Within DFT (r2SCAN), CoPt$_2$Zn (P4/mmm) is found to have a formation energy per atom of -0.37 eV atom⁻¹. Within DFT (r2SCAN), CaLaZn(PO$_4$)F$_4$ (C2) is found to have a formation energy per atom of -3.31 eV atom⁻¹. Within r²SCAN+rVV10, LaAl$_3$Te$_6$ (P4/ncc) is found to have a formation energy per atom of -0.85 eV atom⁻¹. Ni12Si3Sb (Im-3m) was studied in DFT (PBEsol), where its formation energy per atom equals -0.43 eV atom⁻¹. Within DFT (r2SCAN), Ag$_2$ScS$_2$Cl (P$\bar{3}$m1) is found to have a formation energy per atom of -1.13 eV atom⁻¹. fergusonite yttrium orthoniobate (C2/c) was studied in DFT (r2SCAN), where its formation energy per atom equals -3.46 eV atom⁻¹. Within DFT (r2SCAN), Ni8Zn3GeSi12 (I-4m2) is found to have a formation energy per atom of -0.34 eV atom⁻¹. LuScAl$_2$O$_6$ (Pmc2$_1$) was studied in DFT (r2SCAN), where its formation energy per atom equals -3.58 eV atom⁻¹. Within DFT (r2SCAN), LuNi (Pm$\bar{3}$m) is found to have a formation energy per atom of -0.40 eV atom⁻¹. Experimentally, LuNi (Pnma) has a formation enthalpy of -94.59 kJ/mol (powder, high-temperature direct synthesis calorimetry). WGe (P4/mmm) was studied in DFT (r2SCAN), where its formation energy per atom equals 0.12 eV atom⁻¹. K$_3$Na$_3$Bi$_7$Te$_{14}$ (R$\bar{3}$) was studied in r²SCAN+rVV10, where its formation energy per atom equals -0.60 eV atom⁻¹. Within DFT (r2SCAN), Na$_7$Be$_8$MnSiO$_4$(AsO$_4$)$_7$ (P1) is found to have a formation energy per atom of -2.15 eV atom⁻¹. Within DFT (r2SCAN), Co$_4$Si$_3$B (R3) is found to have a formation energy per atom of -0.31 eV atom⁻¹. Within DFT (r2SCAN), KPd$_2$As$_2$ (Pnma) is found to have a formation energy per atom of -0.42 eV atom⁻¹. Within DFT (r2SCAN), KYPt4 (P-3m1) is found to have a formation energy per atom of -0.71 eV atom⁻¹. Within r²SCAN+rVV10, Hf$_2$N$_2$Te (P$\bar{3}$m1) is found to have a formation energy per atom of -1.69 eV atom⁻¹. Within DFT (r2SCAN), Sc$_6$Hf$_2$C$_7$ (Fm$\bar{3}$m) is found to have a formation energy per atom of -0.64 eV atom⁻¹. Within DFT (r2SCAN), GaHf$_7$Ge$_{15}$AsO$_{48}$ (P1) is found to have a formation energy per atom of -2.29 eV atom⁻¹. Within r²SCAN+rVV10, NaHoGe$_2$Te$_4$ (P2$_1$/m) is found to have a formation energy per atom of -0.75 eV atom⁻¹. Within r²SCAN+rVV10, paratellurite (tellurium(IV) oxide) is found to have a formation energy per atom of -1.12 eV atom⁻¹. Measurements on TeO2 (P41212) find a formation enthalpy of -77.69 kcal/mol (298 K). Within r²SCAN+rVV10, In6AlAs7 (Cm) is found to have a formation energy per atom of -0.39 eV atom⁻¹. Within DFT (r2SCAN), Zr$_7$N$_8$ (Cmcm) is found to have a formation energy per atom of -1.84 eV atom⁻¹. Within DFT (r2SCAN), Ag$_3$SnGe$_4$P$_6$ (I$\bar{4}$2m) is found to have a formation energy per atom of -0.03 eV atom⁻¹. Within DFT (r2SCAN), ScIr$_3$Sn$_2$ (P6/mmm) is found to have a formation energy per atom of -0.44 eV atom⁻¹.